We ran PET-OMAD-S (machine-learned potential) on W5Al6 (space group #65) and found that its E_f is 0.06 eV atom⁻¹. When β-Mg2P2O7 (space group C2/m) is calculated with DFT-LDA (remark: doubtful: it includes the strain energy of another functional's geometry), the E_f is -2.85 eV atom⁻¹. When Zn2CdHgTe4 (space group #121) is calculated with HSE06 hybrid DFT, the E_f is -0.51 eV atom⁻¹. We ran BEEF-vdW on Ir3Co4 (space group #160) (remark: doubtful: it includes the strain energy of another functional's geometry) and found that its E_f is 0.10 eV atom⁻¹. When marcasite-type RuP2 (space group #58) is calculated with GGA-PBEsol, the E_f is -0.69 eV atom⁻¹. When Ga7Te10 (space group #155) is calculated with TM (remark: doubtful: it includes the strain energy of another functional's geometry), the E_f is -0.31 eV atom⁻¹. When it is measured, the formation enthalpy is -958 kJ/mol (relying on a tabulated enthalpy of Ga₂Te₃, at 298 K, by the electromotive force method). We ran r2SCAN+rVV10 on Cu2Ni2Zn4SiGe (space group P2/m) and found that its E_f is -0.16 eV atom⁻¹. When YNi3Si2 (space group #194) is calculated with HSE06 hybrid DFT (remark: doubtful: it includes the strain energy of another functional's geometry), the E_f is -0.77 eV atom⁻¹. We ran GGA-PBEsol on Ca2Au3InAl2Ga2 (space group #24) and found that its E_f is -0.55 eV atom⁻¹. We ran MS0 on HfAs (space group #63) (remark: doubtful: it includes the strain energy of another functional's geometry) and found that its E_f is -0.99 eV atom⁻¹. We ran r2SCAN meta-GGA on YZnGa3 (space group I4mm) and found that its E_f is -0.46 eV atom⁻¹. When Mg3Y3AgZn2 (space group #189) is calculated with GGA-PBEsol, the E_f is -0.29 eV atom⁻¹. We ran vdW-DF2 on FeSi2 (space group Cmce) and found that its E_f is -0.09 eV atom⁻¹. Experimentally, it has a formation enthalpy of -18.6 kcal/mol (298 K). When Ag2CdGeS4 (space group Pmn21) is calculated with GGA-PBEsol, the E_f is -0.35 eV atom⁻¹. When YSc2Al2N5 (space group #12) is calculated with DFT-LDA (remark: doubtful: it includes the strain energy of another functional's geometry), the E_f is -2.06 eV atom⁻¹. When BaSn2Te3 (space group C2/c) is calculated with PET-OMat-S (machine-learned potential), the E_f is -0.75 eV atom⁻¹. We ran DFT-LDA on D019 WCo3 (space group P63/mmc) (remark: doubtful: it includes the strain energy of another functional's geometry) and found that its E_f is -0.14 eV atom⁻¹. We ran DFT-LDA on RbKCl2 (space group #225) (remark: doubtful: it includes the strain energy of another functional's geometry) and found that its E_f is -2.06 eV atom⁻¹. We ran DFT-LDA on HfZr2CN2 (space group I4/mmm) (remark: doubtful: it includes the strain energy of another functional's geometry) and found that its E_f is -1.81 eV atom⁻¹. We ran OFR2 on MoIr2 (space group #141) (remark: doubtful: it includes the strain energy of another functional's geometry) and found that its E_f is -0.28 eV atom⁻¹. When Mg3Pt7 (space group #12) is calculated with HSE06 hybrid DFT (remark: doubtful: it includes the strain energy of another functional's geometry), the E_f is -0.73 eV atom⁻¹. We ran SevenNet-0 (machine-learned potential) on GdCo9Si2 (space group #141) and found that its E_f is -0.34 eV atom⁻¹. We ran WC on Ni7GaP2 (space group #139) (remark: doubtful: it includes the strain energy of another functional's geometry) and found that its E_f is -0.46 eV atom⁻¹. When FePdAl2 (space group #123) is calculated with GGA-PBEsol, the E_f is -0.68 eV atom⁻¹.